| compound | space group | theory | mean atomic volume [A^3/atom] | experimental value |
|---|---|---|---|---|
| NiAs-type NiTe | P63/mmc, No. 194 | r2SCAN meta-GGA | 18 | volume = 18.45 Å³/atom (diffraction) |
| Ag4Pd4Au2Po4Te7 | C2/m, No. 12 | r2SCAN+rVV10 | 24 | - |
| LaIrB | P42/mmc | r2SCAN meta-GGA | 21 | - |
| Cu2HfSe3 | C2/m, No. 12 | r2SCAN+rVV10 | 20 | - |
| AlHf3S6 | I41/amd, No. 141 | r2SCAN+rVV10 | 20 | - |
| YTa2O5N | P21 | r2SCAN meta-GGA | 12 | - |
| AlIrSe3 | R3m, No. 160 | r2SCAN+rVV10 | 22 | - |
| Lu3YO6 | Ia-3, No. 206 | r2SCAN meta-GGA | 14 | - |